Sr2Ti2P2OF2 (space group I4/mmm)
functional: DFT-r2SCAN
formation enthalpy: -2.66 eV per atom

CuSe (space group Cmcm)
functional: PET-MAD-S 1.6 (machine-learned potential)
remark: doubtful: it includes the strain energy of another functional's geometry
formation enthalpy: -0.18 eV per atom
observed: formation enthalpy -36.8 kJ/mol (β, 298 K)

Cs2InTlH6 (space group Fm-3m)
functional: DFT-PBEsol
formation enthalpy: -0.05 eV per atom

V2NiSi6 (space group Immm)
functional: DFT-r2SCAN
remark: doubtful: it includes the strain energy of another functional's geometry
formation enthalpy: -0.21 eV per atom

MgSiAs2O8 (space group Amm2)
functional: TPSS
remark: doubtful: it includes the strain energy of another functional's geometry
formation enthalpy: -1.65 eV per atom

HfSnTi2O8 (space group P2)
functional: DFT-PBE
formation enthalpy: -2.73 eV per atom

Ti2N (space group P-3m1)
functional: MS2
remark: doubtful: it includes the strain energy of another functional's geometry
formation enthalpy: -1.34 eV per atom
observed: Ti2N (P42/mnm): formation enthalpy -397.4 kJ/mol (handbook value quoted as experimental)

GaAlO3 (space group R-3)
functional: DFT-PBE
formation enthalpy: -2.41 eV per atom

Nb2GeSn (space group P-6m2)
functional: PET-MAD-S 1.6 (machine-learned potential)
formation enthalpy: 1.08 eV per atom

Mg5SSe3Te (space group Imm2)
functional: DFT-r2SCAN
formation enthalpy: -1.40 eV per atom

Sn2SSe3 (space group P-3m1), P-3m1-type order, 12% pairs of dissimilar atoms
functional: DFT (LDA)
remark: doubtful: it includes the strain energy of another functional's geometry
formation enthalpy: -0.37 eV per atom

HfSn3S3Se5 (space group Pm)
functional: DFT-PBE
remark: doubtful: it includes the strain energy of another functional's geometry
formation enthalpy: -0.59 eV per atom

MgSiO3 (space group Cm)
functional: DFT-PBEsol
formation enthalpy: -2.59 eV per atom
observed: MgSiO3 (enstatite, Pbca): formation enthalpy -1548.9 kJ/mol (298 K)

Al2NP (space group R3m)
functional: DFT-PBEsol
formation enthalpy: -0.69 eV per atom

Ni6SiS2 (space group I4mm)
functional: DFT-PBEsol
formation enthalpy: -0.46 eV per atom

YNb (space group P-6m2)
functional: PET-OMAD-S (machine-learned potential)
formation enthalpy: 0.48 eV per atom

GaBiO3 (space group R-3c)
functional: revPBE
remark: doubtful: it includes the strain energy of another functional's geometry
formation enthalpy: -1.28 eV per atom

Ga7AlN8 (space group Cm)
functional: DFT-PBEsol
formation enthalpy: -0.70 eV per atom

SrCaTi2O6 (space group I-42m)
functional: DFT-PBE
formation enthalpy: -3.14 eV per atom

Sr2ZrHfO6 (space group I4/m)
functional: DFT (LDA)
remark: doubtful: it includes the strain energy of another functional's geometry
formation enthalpy: -3.76 eV per atom

CsBr (space group F-43m)
functional: MACE-MPA-0+D3(BJ) (machine-learned potential)
formation enthalpy: -1.88 eV per atom
observed: CsBr (CsCl type, Pm-3m): formation enthalpy -94.3 kcal/mol, or -2.04 eV/atom (298 K)

Si2GeSn (space group P3m1)
functional: PET-MAD-S 1.6 (machine-learned potential)
formation enthalpy: 0.13 eV per atom

Zn3SSeTe (space group P3m1)
functional: revPBE+D3
formation enthalpy: -0.60 eV per atom

MgCo3O4 (space group Amm2)
functional: DFT-PBEsol
remark: not the ground state
formation enthalpy: -1.11 eV per atom